{"compound": "cubic Fe2Lu", "space_group": "Fd-3m", "method": "GGA-PBEsol", "density of electronic states g(E) within roughly 0.2 eV on either side of the Fermi level [states/eV per atom]": 0.870, "spin polarization P close to the Fermi level [%]": 19.61, "largest local magnetic moment (spin contribution) [Bohr magnetons]": 1.612, "measured": "ordered moment = 1.67 μB (for Fe, polarized neutron scattering)"}